Simulation summary

Task: estimate the hybrid DFT (HSE06) result for orthorhombic V2B3 (space group Cmcm, no. 63) (+3% uniaxial strain along [100]).
Answer: volume 8.2 Å³ per atom
When unstrained V2B3 (Cmcm) is measured, the volume is 8.41 Å³/atom (diffraction).

Task: estimate the DFT (r2SCAN) result for tetragonal Sn3HfO8 (space group P-4m2, no. 115) (at 2.5 GPa).
Answer: volume 13.6 Å³ per atom

Q: What does optB88-vdW give for TlCuHfSe3 (space group Cmcm)?
A: The volume is 24.1 Å³ per atom.

Q: What does PET-OMat-S (machine-learned potential) give for YZr3 (space group P63/mmc)?
A: The volume is 25.1 Å³ per atom.

Q: What does revTPSS give for tetragonal ordered Ga0.5Al0.5N (space group P4/nmm, no. 129) (+0.8% biaxial strain in the (001) plane)?
A: The volume is 9.0 Å³ per atom.

Q: What does r2SCAN-L give for tetragonal BaInGa3 (space group I-4m2, no. 119) (+2% biaxial strain in the (001) plane)?
A: The volume is 25.1 Å³ per atom.

Q: What does AM05 give for orthorhombic Sc2Se3 (space group Pnma, no. 62) (+4.5% biaxial strain in the (001) plane)?
A: The volume is 21.5 Å³ per atom.

Task: estimate the AM05 result for tetragonal TaNi (space group P4/mmm, no. 123).
Answer: volume 13.7 Å³ per atom

Q: What does BLYP give for rhombohedral LaZnAsO (space group R-3m, no. 166)?
A: The volume is 20.9 Å³ per atom.

Q: What does DFT (PBEsol) give for B2 CoHf (remark: not the ground state)?
A: The volume is 15.0 Å³ per atom.
Experiment gives it a volume of 15.84 Å³/atom (diffraction).

Task: estimate the hybrid DFT (HSE06) result for Mn2SnNi9 (space group P-3m1).
Answer: volume 12.1 Å³ per atom

Task: estimate the hybrid DFT (HSE06) result for monoclinic Sc2Hf2O7 (space group C2/m, no. 12).
Answer: volume 14.5 Å³ per atom

Task: estimate the DFT (r2SCAN) result for Hg5MnSe2Te4 (space group P3m1) (remark: not the ground state).
Answer: volume 32.9 Å³ per atom

Q: What does PET-OMAD-S (machine-learned potential) give for cubic Nb3Ru (space group Fm-3m, no. 225)?
A: The volume is 16.3 Å³ per atom.

Q: What does DFT (PBEsol) give for monoclinic Rb2LaBiS4 (space group P2/m, no. 10)?
A: The volume is 28.9 Å³ per atom.

Q: What does DFT (PBEsol) give for orthorhombic Mg3Hf2ZrIr3In3 (space group Imm2, no. 44)?
A: The volume is 17.5 Å³ per atom.